| crystal | symmetry | theory | V/N [A^3/atom] | experiment |
|---|---|---|---|---|
| Ta2O5(CO2) | P21/c | r2SCAN+rVV10 | 13 | - |
| Fe2 Ir1 Mn1 O6 | Ibca, orthorhombic | r2SCAN+U | 11 | - |
| ScNi2Al2Si | P3m1 | r2SCAN | 14 | - |
| Fe3 N1 S2 | Imm2, orthorhombic | r2SCAN | 16 | - |
| selenium disulphide | C2, monoclinic | r2SCAN+rVV10 | 25 | - |
| As2 Ge2 Mg1 | I41/amd, tetragonal | r2SCAN | 24 | - |
| Sc1 Zn11 | Pm-3m, cubic | r2SCAN | 15 | - |
| CuIn2Ge2N5 | P21 | r2SCAN | 13 | - |
| Ba3Nb3HO8 | C2/m | r2SCAN | 14 | - |
| 1T-nickel ditelluride | P-3m1, trigonal | r2SCAN+rVV10 | 23 | volume = 22.94 Å³/atom (diffraction) |
| Fe3 W1 | Cmcm, orthorhombic | r2SCAN | 13 | - |
| W2RhZn | P4/nmm | r2SCAN | 15 | - |
| As2 Cu3 | C2/m, monoclinic | r2SCAN+rVV10 | 16 | - |
| Cu4 Si3 | P21/m, monoclinic | r2SCAN | 14 | - |
| Ba1 Sb1 Te4 Zn1 | P21/c, monoclinic | r2SCAN | 36 | - |
| O8 Ti5 | R3, rhombohedral | r2SCAN+U | 11 | - |
| Zr3Nb2Ge3 | P4bm | r2SCAN | 19 | - |
| niobium digermanide | Fddd, orthorhombic | r2SCAN | 16 | - |
| Ag2NbSbO6 | C2/m | r2SCAN | 14 | - |
| RbAgSnBi2 | I4mm | r2SCAN | 32 | - |
| Cu3 O6 Y1 | C2/c, monoclinic | r2SCAN | 11 | - |
| Cd3 Li1 Lu2 Mn2 S13 Tl3 Zn3 | P3m1, trigonal | r2SCAN | 23 | - |
| Bi1 Se5 Sr2 Y1 | P4/mmm, tetragonal | r2SCAN | 30 | - |
| Co1 F4 Sn1 | P21, monoclinic | r2SCAN+U+rVV10 | 14 | - |